DFT (LDA) gives HfGeO4 (Cmmm) (remark: without LO-TO splitting) a highest-frequency Γ mode without LO–TO splitting of 817 cm⁻¹.

DFT (PBEsol) predicts that orthorhombic Y2Mn2CoCuGe4 (C222, No. 21) (remark: without LO-TO splitting) has a highest-frequency Γ mode without LO–TO splitting of 289 cm⁻¹.

DFT (PBEsol) gives tetragonal AsTaO4 (I4_1/a, No. 88) (remark: without LO-TO splitting) a highest-frequency Γ mode without LO–TO splitting of 757 cm⁻¹.

optB88-vdW gives cubic CaZrO3 (Pm-3m, No. 221) (remark: doubtful: the result may have an error that comes from the set-up or the analysis; without LO-TO splitting) a highest-frequency Γ mode without LO–TO splitting of 593 cm⁻¹.

hybrid DFT (HSE06) gives tetragonal VPtGa2 (P4/mmm, No. 123) (remark: without LO-TO splitting) a highest-frequency Γ mode without LO–TO splitting of 277 cm⁻¹.

HSE12 predicts that tetragonal ScCu2Ga (P4/mmm, No. 123) (remark: without LO-TO splitting) has a highest-frequency Γ mode without LO–TO splitting of 231 cm⁻¹.

optB88-vdW predicts that Mg2NiCu3 (R-3m) (remark: without LO-TO splitting) has a highest-frequency Γ mode without LO–TO splitting of 325 cm⁻¹.

HSE03 gives tetragonal SrMgAgSn2 (I-4m2, No. 119) (ε = +3% along [001], all other strain components zero) (remark: without LO-TO splitting) a highest-frequency Γ mode without LO–TO splitting of 219 cm⁻¹.

PET-OMAD-S (machine-learned potential) gives tetragonal CuCd2AlS4 (I-4, No. 82) (in the CuHg2AlS4 lattice) (remark: without LO-TO splitting) a highest-frequency Γ mode without LO–TO splitting of 420 cm⁻¹.

EAM (force field) gives tetragonal AgCu8 (I4/mmm, No. 139) (remark: without LO-TO splitting) a highest-frequency Γ mode without LO–TO splitting of 257 cm⁻¹.

DFT (PBEsol) gives Mg5CdO6 (P4/mmm) (remark: without LO-TO splitting) a highest-frequency Γ mode without LO–TO splitting of 656 cm⁻¹.

PET-MAD-S 1.6 (machine-learned potential) gives NaLuPo2 (R-3m) (remark: without LO-TO splitting) a highest-frequency Γ mode without LO–TO splitting of 132 cm⁻¹.

hybrid DFT (HSE06) predicts that ε1-Cu3Ge (+3% equibiaxial strain in (010)) (remark: without LO-TO splitting) has a highest-frequency Γ mode without LO–TO splitting of 200 cm⁻¹.

DFT (PBEsol) predicts that hexagonal Hf2NS (P6_3/mmc, No. 194) (remark: without LO-TO splitting) has a highest-frequency Γ mode without LO–TO splitting of 558 cm⁻¹.

SevenNet-l3i5 (machine-learned potential) gives trigonal Fe2Co3Si (P-3m1, No. 164) (remark: without LO-TO splitting) a highest-frequency Γ mode without LO–TO splitting of 303 cm⁻¹.

rVV10 predicts that monoclinic PtInF6 (C2/m, No. 12) (remark: without LO-TO splitting) has a highest-frequency Γ mode without LO–TO splitting of 496 cm⁻¹.

DFT (PBEsol) predicts that Fr2KYBr6 (Fm-3m) (remark: without LO-TO splitting) has a highest-frequency Γ mode without LO–TO splitting of 203 cm⁻¹.

hybrid DFT (HSE06) gives tetragonal Ag2HgGeS4 (I-42m, No. 121) (-1% equibiaxial strain in (001)) (remark: without LO-TO splitting) a highest-frequency Γ mode without LO–TO splitting of 387 cm⁻¹.

DFT (PBEsol) predicts that In3AlN3P (Cm) (remark: without LO-TO splitting) has a highest-frequency Γ mode without LO–TO splitting of 637 cm⁻¹.

B3LYP+SOC gives monoclinic IrN2 (P2_1/c, No. 14) (ε = +1.5% along [100], all other strain components zero) (remark: without LO-TO splitting) a highest-frequency Γ mode without LO–TO splitting of 882 cm⁻¹.

DFT (PBEsol) gives tetragonal TaIr2Cu (I4/mmm, No. 139) (remark: without LO-TO splitting) a highest-frequency Γ mode without LO–TO splitting of 205 cm⁻¹.

DFT (r2SCAN) predicts that tetragonal TiTaCu (P4/nmm, No. 129) (at a pressure of 9 GPa) (remark: without LO-TO splitting) has a highest-frequency Γ mode without LO–TO splitting of 281 cm⁻¹.

HSEsol predicts that tetragonal K4Sr4AsPBi2 (I4mm, No. 107) (remark: without LO-TO splitting) has a highest-frequency Γ mode without LO–TO splitting of 196 cm⁻¹.

DFT (r2SCAN) predicts that tetragonal ordered GaP0.8Sb0.2 (I-4m2, No. 119) (in the In5P4Sb lattice) (remark: without LO-TO splitting) has a highest-frequency Γ mode without LO–TO splitting of 290 cm⁻¹.

SevenNet-0 (machine-learned potential) predicts that monoclinic LiAlSe2O8 (C2/m, No. 12) (remark: without LO-TO splitting) has a highest-frequency Γ mode without LO–TO splitting of 926 cm⁻¹.

SevenNet-l3i5 (machine-learned potential) gives rhombohedral CaGa2Bi2O7 (R32, No. 155) (remark: without LO-TO splitting) a highest-frequency Γ mode without LO–TO splitting of 743 cm⁻¹.

DFT (PBEsol) predicts that Zn2CdSe2Te (Cmc21) (remark: without LO-TO splitting) has a highest-frequency Γ mode without LO–TO splitting of 215 cm⁻¹.

HSE03 predicts that tetragonal CaMgZn2In (I-4m2, No. 119) (remark: without LO-TO splitting) has a highest-frequency Γ mode without LO–TO splitting of 224 cm⁻¹.

SevenNet-l3i5 (machine-learned potential) gives rhombohedral Ca4N2ClI (R-3m, No. 166) ((11-20)-plane biaxial strain: +2.4%, cell clamped out of plane) (remark: without LO-TO splitting) a highest-frequency Γ mode without LO–TO splitting of 386 cm⁻¹.

DFT (PBEsol) predicts that wurtzite GaN (remark: without LO-TO splitting) has a highest-frequency Γ mode without LO–TO splitting of 680 cm⁻¹. In experiments on it, the highest zone-centre phonon is 692 cm⁻¹ (300 K, inelastic x-ray scattering).

DFT (r2SCAN) gives tetragonal Hf2ZrRh (P4/mmm, No. 123) (uniaxially strained by -0.8% along [110]) (remark: without LO-TO splitting) a highest-frequency Γ mode without LO–TO splitting of 185 cm⁻¹.

MACE-MPA-0 (machine-learned potential) gives MAX-phase Ta2GaC (uniaxially strained by -1.2% along [1-100]) (remark: without LO-TO splitting) a highest-frequency Γ mode without LO–TO splitting of 561 cm⁻¹.